First-principles data

Q: What does DFT (PBEsol) give for AlTiC₂ (P4/mmm, No. 123) (constrained to the HfAlC₂ lattice) (remark: without LO-TO splitting)?
A: The highest zone-center phonon is 510 cm-1.

In experiments on unstrained Mg2SiO4 (Fd-3m), the highest zone-centre phonon is 834 cm⁻¹ (Raman).
Q: What does AM05 give for spinel magnesium orthosilicate ((001) in-plane biaxial strain of -3.6%) (remark: without LO-TO splitting)?
A: The highest zone-center phonon is 869 cm-1.

Q: What does r2SCAN meta-GGA give for PbBaS₂ (Pm, No. 6) (remark: without LO-TO splitting)?
A: The highest zone-center phonon is 200 cm-1.

Task: estimate the DFT (PBEsol) result for Sn₃Mn₄Ba₄Ge (I4mm, No. 107) (remark: not the ground state; without LO-TO splitting).
Answer: highest zone-center phonon 209 cm-1

As measured, unstrained InSe (P-6m2) has a highest zone-centre phonon of 226 cm⁻¹ (Raman scattering).
Task: estimate the rVV10 result for epsilon-indium monoselenide (P6̄m2, No. 187) (uniaxial strain ∥ [112̄0]: +1.5%, transverse dimensions constant) (remark: without LO-TO splitting).
Answer: highest zone-center phonon 208 cm-1

Task: estimate the DFT (PBEsol) result for BiBa₂K₂Sb (P4̄m2, No. 115) ((100) in-plane biaxial strain of -2.25%) (remark: without LO-TO splitting).
Answer: highest zone-center phonon 131 cm-1

Q: What does EAM (force field) give for Al₉WTi₂ (Fmmm, No. 69) (remark: doubtful: it relaxed to a cell whose proportions differ from the given one's by over 8%; without LO-TO splitting)?
A: The highest zone-center phonon is 299 cm-1.

Experimentally, ZrO2 (monoclinic, P21/c) has a highest zone-centre phonon of 753 cm⁻¹ (powder, Raman spectroscopy).
Task: estimate the DFT (PBEsol) result for rutile-type ZrO2 (P42/mnm) (remark: without LO-TO splitting).
Answer: highest zone-center phonon 768 cm-1

Task: estimate the r2SCAN meta-GGA result for FeAgSb (P4/nmm, No. 129) (remark: without LO-TO splitting).
Answer: highest zone-center phonon 221 cm-1

Task: estimate the DFT (PBEsol) result for HfAu₂Cl₂Br₄ (C2/m, No. 12) (remark: without LO-TO splitting).
Answer: highest zone-center phonon 315 cm-1

Q: What does DFT (PBEsol) give for AuMnHf₂ (P4/mmm, No. 123) (remark: without LO-TO splitting)?
A: The highest zone-center phonon is 221 cm-1.

Task: estimate the r2SCAN meta-GGA result for TlBa₂CsI₆ (R3, No. 146) (remark: without LO-TO splitting).
Answer: highest zone-center phonon 102 cm-1

Task: estimate the GAM result for AlAuHf (P6̄m2, No. 187) (remark: without LO-TO splitting).
Answer: highest zone-center phonon 336 cm-1

Task: estimate the DFT (PBEsol) result for V₂CdZnCu₂O₈ (C2/m, No. 12) ((001) in-plane biaxial strain of +3%) (remark: without LO-TO splitting).
Answer: highest zone-center phonon 807 cm-1

Q: What does r²SCAN+D3(BJ) give for chalcopyrite lithium indium telluride ((110) in-plane biaxial strain of +1.6%) (remark: without LO-TO splitting)?
A: The highest zone-center phonon is 324 cm-1.

In experiments on unstrained MgTe (phase not stated), the zone-centre TO phonon is 235 cm⁻¹ (300 K, Raman spectroscopy).
Task: estimate the DFT (PBEsol) result for MgTe (F-43m) (-1% uniaxial strain along [110]) (remark: without LO-TO splitting).
Answer: highest zone-center phonon 241 cm-1

Q: What does DFT (PBEsol) give for Pd₄Mo (I4/m, No. 87) ((001) in-plane biaxial strain of +1%) (remark: without LO-TO splitting)?
A: The highest zone-center phonon is 216 cm-1.

Q: What does HSE06 hybrid DFT give for ZnNa₂SiS₂Se₂ (Fmm2, No. 42) (remark: without LO-TO splitting)?
A: The highest zone-center phonon is 495 cm-1.

Task: estimate the PET-OMat-S (machine-learned potential) result for Ba₄AsI₅ (C2/m, No. 12) (remark: without LO-TO splitting).
Answer: highest zone-center phonon 127 cm-1

Q: What does PET-OMAD-S (machine-learned potential) give for Zn₅CdS₃Te₃ (P3m1, No. 156) (remark: without LO-TO splitting)?
A: The highest zone-center phonon is 317 cm-1.

Task: estimate the r2SCAN meta-GGA result for Ga₅AsSb₄ (Cm, No. 8) (remark: without LO-TO splitting).
Answer: highest zone-center phonon 246 cm-1

Q: What does DFT (PBEsol) give for MoWN₂ (Amm2, No. 38) (remark: without LO-TO splitting)?
A: The highest zone-center phonon is 591 cm-1.

Q: What does r2SCAN meta-GGA give for CoNbTi₄ (P4/mmm, No. 123) (+6.75% shear, axes [001] and [100]) (remark: without LO-TO splitting)?
A: The highest zone-center phonon is 309 cm-1.

Task: estimate the DFT (PBEsol) result for GaIn₂ScN₄ (P3m1, No. 156) (remark: without LO-TO splitting).
Answer: highest zone-center phonon 668 cm-1

Task: estimate the r2SCAN meta-GGA result for Ca₂RbCsAs₂ (P4mm, No. 99) (remark: without LO-TO splitting).
Answer: highest zone-center phonon 222 cm-1

Task: estimate the DFT (PBEsol) result for In₃AuZr₄ (P4/mmm, No. 123) (remark: without LO-TO splitting).
Answer: highest zone-center phonon 194 cm-1

Task: estimate the DFT (PBEsol) result for Cu3TaSe4 (P-43m) (remark: without LO-TO splitting).
Answer: highest zone-center phonon 253 cm-1

Task: estimate the r2SCAN meta-GGA result for Ga₂AgCuSe₂Te₂ (P1, No. 1) (constrained to the CuAgAl₂Se₂Te₂ lattice) (remark: without LO-TO splitting).
Answer: highest zone-center phonon 235 cm-1

Task: estimate the DFT (PBEsol) result for Cd2SnS2Te (P3m1) (remark: without LO-TO splitting).
Answer: highest zone-center phonon 267 cm-1

Q: What does DFT (PBEsol) give for Cd₃Mg₃Se₂Te₄ (P3m1, No. 156) ((0001) in-plane biaxial strain of +1%) (remark: without LO-TO splitting)?
A: The highest zone-center phonon is 294 cm-1.

Q: What does DFT-LDA give for AgLaPbSeTe₂ (Cmcm, No. 63) (remark: without LO-TO splitting)?
A: The highest zone-center phonon is 157 cm-1.

Q: What does DFT (PBEsol) give for IrTiSi₂ (Pmc2₁, No. 26) (remark: without LO-TO splitting)?
A: The highest zone-center phonon is 476 cm-1.